Simulation summary

- Ca₂CdGeO₅ [Pmm2, orthorhombic]: LAK theoretical direct band gap 2.071 eV
- CaO₄Zn₃ [I4̄2m, tetragonal], +1% [100] uniaxial strain, lateral dimensions fixed: LDA theoretical direct band gap 1.711 eV
- Ag₃Cl₄Li [C2/m, monoclinic], (001) plane strained biaxially by -1.5%: GGA-PBEsol theoretical direct band gap 1.309 eV
- CsInOS [Pmm2, orthorhombic], at p = 4.5 GPa: GGA-PBE theoretical direct band gap 0.724 eV
- Li3InF6 [Fm-3m]: HSE06@PBE theoretical direct band gap 7.044 eV
- cubic HfO2 [Fm-3m], at 8 GPa: GW (G0W0 from LDA) theoretical direct band gap 5.637 eV [measured: HfO2 (phase not stated) at ambient pressure: smallest direct gap = 5.9 eV]
- GaIn₅N₆ [P6̄m2, hexagonal]: r2SCAN+D3(BJ) (remark: doubtful: the gap is so narrow that the bands may be crossed or inverted) theoretical direct band gap 0.486 eV
- ordered Hf₀.₂Zr₀.₈O₂ [I4/mmm, tetragonal]: GGA-PBEsol theoretical direct band gap 3.422 eV
- CuPt-ordered InP₀.₅As₀.₅: PBE0 theoretical direct band gap 1.254 eV
- BiCs₂F₆Rb [Fm3̄m, cubic], +1.6% biaxial strain parallel to (001), zero out-of-plane strain: GGA-PBE theoretical direct band gap 4.811 eV
- N₁₁Si₆Y₃ [P4bm, tetragonal], (110) plane strained biaxially by -0.75%: HSE06@PBE theoretical direct band gap 4.546 eV
- BaO₆SnSrZr [Pmmm, orthorhombic]: HSE06@PBE theoretical direct band gap 5.561 eV
- tetragonal potassium niobate, -1% uniaxial deformation along [100]: HSE06@PBE theoretical direct band gap 4.387 eV
- TiSiO₄ (titanium orthosilicate) [P2, monoclinic]: GGA-PBE theoretical direct band gap 4.003 eV
- ordered MgSn₀.₅Si₀.₅N₂ [I4̄, tetragonal], (100) plane strained biaxially by -1.5%: LDA theoretical direct band gap 2.707 eV
- ordered Sn₀.₅Ge₀.₅Te, free-standing 2D crystal: HSEsol theoretical direct band gap 1.230 eV
- TiSn3S7Te [R3m], +1.5% biaxial strain in the (0001) plane: GLLB-SC theoretical direct band gap 0.729 eV
- rock salt lithium chloride, +3% biaxial strain parallel to (111), zero out-of-plane strain: HSE theoretical direct band gap 7.359 eV [measured: unstrained LiCl (NaCl structure, Fm-3m): band gap = 9.4 eV]
- ordered Sn₀.₅Ge₀.₅S₀.₅Se₀.₅, free-standing 2D crystal: HSE theoretical direct band gap 1.788 eV
- ScCu2InO4 [C2/m]: B3LYP+D3(BJ)-ATM theoretical direct band gap 3.136 eV
- PtS₄Zr [C2/m, monoclinic], +0.8% uniaxial deformation along [001]: optB88-vdW theoretical direct band gap 0.676 eV
- Ca₂O₆SnTi [P4/mmm, tetragonal]: HSE theoretical direct band gap 4.030 eV
- ordered WSe₁.₂₅S₀.₇₅ [Cm, monoclinic], (100) plane strained biaxially by -3.6%: HSE06+D3(BJ) theoretical direct band gap 1.625 eV
- ordered Sn₀.₇₅Ge₀.₂₅O [Cm, monoclinic]: rev-vdW-DF2 theoretical direct band gap 1.721 eV
- high quartz (silica), +1.5% uniaxial deformation along [11̄00]: HSE theoretical direct band gap 7.535 eV [measured: unstrained SiO2 (P42/mnm): optical gap = 8.75 eV (single crystal, 290 K, optical absorption threshold)]
- Se₄SnZr [I4̄, tetragonal], (001) plane strained biaxially by +3%: HSE06@PBE theoretical direct band gap 2.160 eV
- 2H-CdI2 [P-3m1]: r2SCAN+D4 theoretical direct band gap 3.099 eV [measured: CdI2 (P63mc): smallest direct gap = 3.8 eV (at an unstated temperature, by optical reflectivity, on a single crystal)]
- BiNbO₅ [Cc, monoclinic]: GGA-PBE theoretical direct band gap 0.704 eV
- MoO₃ (molybdenum trioxide) [Cmcm, orthorhombic], at p = 4 GPa: PBE0 theoretical direct band gap 2.567 eV [measured: MoO3 (orthorhombic alpha-MoO3, Pnma): smallest direct gap = 3.2 eV (nanostructure, diffuse reflectance spectroscopy)]
- ordered Sn₀.₂₅Ge₀.₇₅S₀.₅Se₀.₅ [Pm, monoclinic], (001) plane strained biaxially by +0.8%: PBE0@PBE theoretical direct band gap 2.099 eV
- Ge₂O₆TaY [Fm3̄m, cubic]: LDA theoretical direct band gap 1.368 eV
- Ca₄OPSb [I4mm, tetragonal], +1.6% biaxial strain parallel to (001), zero out-of-plane strain: r2SCAN+rVV10 theoretical direct band gap 1.676 eV